Calculations on A15 Mo3Ir with r2SCAN meta-GGA yield a cell volume per atom of 15.4 Å³/atom.
With mBEEF, we obtain for Hf4Te3Se in C2 a cell volume per atom of 21.7 Å³/atom.
With PET-OMat-S (machine-learned potential), we obtain for Rb3Mn2Br7 (rubidium manganese bromide) in I4/mmm (remark: not the ground state) a cell volume per atom of 33.9 Å³/atom.
Calculations on intermetallic Au4Sn2Bi3 in C2/m with DFT (PBEsol) yield a cell volume per atom of 24.4 Å³/atom.
Calculations on Nb3N2 (niobium nitride) in R-3c with DFT (PBEsol) yield a cell volume per atom of 12.2 Å³/atom.
Calculations on YBiSb4O8BrCl in I4mm with DFT-LDA yield a cell volume per atom of 15.7 Å³/atom.
Calculations on intermetallic RhPb2 in I4/mcm with DFT (PBEsol) yield a cell volume per atom of 21.6 Å³/atom. As measured, RhPb2 (I4/mcm) has a volume of 21.64 Å³/atom (diffraction).
With PET-OMAD-S (machine-learned potential), we obtain for CsRbSrSn2S4 in Cm a cell volume per atom of 30.3 Å³/atom.
Calculations on Rb2AuCuTe2 (rubidium gold copper telluride) in C2/m with PET-OMAD-S (machine-learned potential) yield a cell volume per atom of 38.0 Å³/atom.
Calculations on HfZr3Pt4Ga2Bi2 in C2 with DFT (PBEsol) yield a cell volume per atom of 20.9 Å³/atom.
With DFT (PBEsol), we obtain for Sc3As2S in Immm a cell volume per atom of 18.9 Å³/atom.
Calculations on intermetallic AuNiBi2 in P-3m1 with r2SCAN+rVV10 yield a cell volume per atom of 22.1 Å³/atom.